Calculated properties

According to HSE06 hybrid DFT, NbO₃Tl in No. 57 has a calculated direct band gap of 4.186 eV. According to MS2, AlN₂Sc in No. 156 has a calculated direct band gap of 3.509 eV. According to r2SCAN+rVV10, GeO₈SiSn₂ in No. 47 (under biaxial strain of -0.5% in the (001) plane) has a calculated direct band gap of 1.816 eV. At the r2SCAN0 level, rutile F₂Fe in No. 136 shows a calculated direct band gap of 4.864 eV and a max. atomic spin moment ms of 3.760 Bohr magnetons. Experiment gives it an ordered moment of 4 μB (for Fe, 23 K). According to HSE06 hybrid DFT, a nanosheet of MgO₄Sn₃ has a calculated direct band gap of 3.654 eV. At the HSE06 hybrid DFT level, MgO₂Zn in No. 123 (+2% [100] uniaxial strain, lateral dimensions fixed) shows a calculated direct band gap of 4.699 eV. When MgO2Zn (alloy, P63mc) is measured, the band gap is 4.5 eV (film). According to HSE06@PBE, rutile HfO₂ has a calculated direct band gap of 5.726 eV. Measurements on HfO2 (monoclinic, P21/c) find a smallest direct gap of 5.61 eV (powder, 300 K, diffuse reflectance). According to DFT-LDA, YBaPI2 in P-6m2 (at 6 GPa) has a calculated direct band gap of 0.465 eV. At the r2SCAN+SOC level, OSn in No. 225 (remark: doubtful: the gap is so narrow that the bands may be crossed or inverted) shows a calculated direct band gap of 0.100 eV. As measured, OSn (P4/nmm) has a smallest direct gap of 2.27 eV. According to HSE06 hybrid DFT, AlGaInSb₃ in No. 156 has a calculated direct band gap of 0.435 eV. At the HSE03 level, AlGaInP₃ in No. 156 shows a calculated direct band gap of 1.822 eV. According to LAK, AlBNP in No. 187 (under biaxial strain of -1% in the (0001) plane) has a calculated direct band gap of 0.674 eV. At the HSE06@PBE level, beta-N₄Si₃ in No. 176 ((101̄0) plane strained biaxially by +2%, remaining dimensions unchanged) shows a calculated direct band gap of 5.686 eV. In experiments on unstrained N4Si3 (Fd-3m), the band gap is 4.85 eV (powder, soft X-ray emission and absorption). At the GGA-PBE level, InN₄Sc₃ in No. 65 (under biaxial strain of -1.2% in the (001) plane) shows a calculated direct band gap of 0.713 eV. According to HSE06@PBE, S₃Se₅Sn₄ in No. 8 (under biaxial strain of -3% in the (010) plane) has a calculated direct band gap of 1.026 eV. According to GGA-PBEsol, As₂GaIn₂P in No. 8 (ε_[001] = -1%, uniaxial) (remark: doubtful: the gap is so narrow that the bands may be crossed or inverted) has a calculated direct band gap of 0.096 eV.